First-principles data

crystal & space group & system & functional & remark & result & lab value \\
\hline
M'-YTaO4 & P2/c & - & DFT-PBE & - & computed smallest direct gap 4.394 eV & YTaO4 (C2/c): optical gap 5.0 eV (single crystal, absorption edge from Tauc plots of polarized transmittance) \\
orthorhombic TiHf₂N₃ & Immm & substitutional Ta impurity at the Hf site, 25% Ta doping & DFT-PBE & - & N(E) within ~0.4 eV of E_F 0.389 states/eV per atom & - \\
PbSiGe2 & R3m & - & DFT-PBEsol & - & N(E) within ~0.2 eV of E_F 0.138 states/eV per atom & - \\
rhombohedral ZnS & R3m & - & DFT-r2SCAN & - & computed widest band gap in the vicinity of the Fermi level 2.829 eV; computed energy of the lowest unoccupied state relative to the highest occupied state 2.829 eV & ZnS (phase not stated): band gap 3.68 eV (300 K) \\
monoclinic Zr₇HfC₆N₂ & C2/m & - & PET-OMat-S (machine-learned potential) & - & ΔE_f -1.20 eV/atom & - \\
D022 VAl3 & I4/mmm & (100) surface, 5.7 Å film & DFT-r2SCAN & - & WF 4.46 eV & - \\
Al2AsBi & P3m1 & (11-20) surface, 10.7 Å film & DFT-PBE & - & valence band maximum below the vacuum level 4.56 eV & - \\
monoclinic TiHf₂S₆ & C2/m & two-dimensional structure, 1L nanosheet & PET-OMat-S+D3(BJ) (machine-learned potential) & - & energy of cleavage 0.42 J/m^2 & - \\
β-GaInO₃ & - & - & DFT-PBE & - & density 6.398 g/cc; mean nearest-neighbour (NN) spacing 1.994 angstrom; length of lattice vector a 11.37 angstrom; b 3.197 angstrom; c-axis lattice parameter 6.874 angstrom; angle between the a and c axes of the conventional cell 104.9 ° & - \\
BiSbTe3 & C2/m & - & PBE+D3(BJ) & - & length of lattice vector a 7.498 angstrom; b 4.329 angstrom; c-axis lattice parameter 20.10 angstrom & - \\
cubic Ta₃HfC₄ & Pm-3m & neutral missing C atom (next to 2 Hf and 4 Ta), 32-atom supercell & DFT-PBE & - & N(E) within ~0.4 eV of E_F 0.311 states/eV per atom & - \\
(11-20) trigonal InBP₂ surface & P3m1 & thickness t = 3.7 Å & PBE+D3(BJ) & - & valence band maximum below the vacuum level 5.27 eV & - \\
ZnHgSSe & R3m & Ag substituting for Zn, 25% Ag & DFT-PBE & - & computed energy of the lowest unoccupied state relative to the highest occupied state 0.000 eV & - \\
(11-20) rhombohedral ordered Mg₀.₅Zn₀.₅O surface & R-3m & thickness t = 7.5 Å & HSE06@PBE & - & CBM depth below vacuum 3.43 eV & - \\
Ti4AgCu & P4/mmm & (110) surface, 4.1 Å film & r2SCAN+rVV10 & - & WF 4.00 eV & - \\
hexagonal ordered Ge₁.₅Si₁.₅N₄ & P-6 & substitutional O impurity at the N site (next to 3 Ge), 12.5% O doping & DFT-PBE & - & length of lattice vector a 8.031 angstrom; c-axis lattice parameter 3.020 angstrom; average distance from the dopant site to its 3 nearest neighbors 1.958 angstrom; atomic volume change ΔΩ/Ω_0 3.893 % & - \\
tetragonal AlGa₃Sb₂As₂ & P-4m2 & substitutional Be impurity at the Al site, 1 out of 4 & DFT-PBEsol & - & computed widest band gap in the vicinity of the Fermi level 0.412 eV; computed energy of the lowest unoccupied state relative to the highest occupied state 0.000 eV & - \\
trigonal MoTiS₂Se₂ & P3m1 & neutral Se on the S site (site 4 of 4), 36-atom supercell & PBE+D3(BJ) & - & average nearest-neighbor outward relaxation at the defect site 0.051 angstrom; greatest distance moved by any host atom 0.058 angstrom & - \\
InGa2Al5N8 & P-42m & neutral In-on-Al antisite (site 2 of 2), 32-atom cell & DFT-PBE & - & average nearest-neighbor outward relaxation at the defect site 0.198 angstrom; greatest distance moved by any host atom 0.200 angstrom & - \\
monoclinic Ge₂BiSb₃Se₈ & Cm & - & optB88-vdW & doubtful: the gap is so narrow that the bands may be inverted & effective mass of electrons 0.11 m0 & - \\
rhombohedral BiSb₅Ni₆ & R32 & - & SevenNet-l3i5 (machine-learned potential) & - & VRH shear modulus G 39.83 GPa; Young's modulus (Voigt–Reuss–Hill average) 106.2 GPa; maximum phonon frequency at Γ (simulation cell) 227.9 1/cm; mixing energy relative to BiNi and SbNi in the P63/mmc structure 1.589 meV atom⁻¹ & - \\
ZrTiSi2 & Pmc21 & (010) surface, 10.3 Å film & DFT (LDA) & doubtful: it includes the strain energy of another functional's geometry & surface formation energy 2.75 J/m^2 & - \\
(11-20) hexagonal VN surface & P6₃mc & thickness t = 5.9 Å & DFT-PBEsol & - & mean nearest-neighbour (NN) spacing 1.831 angstrom; z_max − z_min of the slab's atomic positions 4.595 angstrom; shortest interatomic contact 1.790 angstrom & - \\
(11-20) trigonal ordered Mg₀.₅Zn₀.₅Te surface & P3m1 & thickness t = 11.0 Å & DFT-PBEsol & - & computed smallest direct gap 2.075 eV & - \\
Hf₄Se₃STe₄ & - & two-dimensional structure & DFT-HSE06 & doubtful: the step to a band edge, which was taken from another method's bands, may not hold here & valence band maximum below the vacuum level 4.93 eV & - \\
(11-20) trigonal ZnMgSSe surface & P3m1 & thickness t = 8.1 Å & PET-MAD-S 1.6 (machine-learned potential) & - & surface formation energy 0.41 J/m^2 & - \\
rhombohedral ordered Ge₀.₂₅Si₀.₇₅ & R3 & substitutional As impurity at the Ge site (site 2 of 3), 1 out of 6 & SCAN & doubtful: it includes the strain energy of another functional's geometry & substitution energy E_sub 0.55 eV & - \\
tetragonal NiBNBi & P4/nmm & two-dimensional structure, 1L nanosheet & PBE+D3(BJ) & doubtful: the k-mesh, or the interpolation on it, may be too coarse & N(E) within ~0.2 eV of E_F 0.218 states/eV per atom & - \\
CuAl3 & C2/m & (010) surface, 4.2 Å film & DFT-PBEsol & - & surface formation energy 1.26 J/m^2 & - \\
W2MoGeSi5 & Fmm2 & (010) surface, 13.6 Å film & DFT-PBE & - & N(E) within ~0.2 eV of E_F 0.431 states/eV per atom & - \\
(110) zinc-blende GaN surface & - & thickness t = 11.0 Å & PBEsol+D3(BJ) & - & computed smallest direct gap 1.774 eV & bulk GaN (zincblende, F-43m): band gap 3.28 eV \\
(11-20) trigonal Sn₂GeSeTe₂ surface & P3m1 & thickness t = 6.4 Å & HSE06@PBE & - & valence band maximum below the vacuum level 4.92 eV & - \\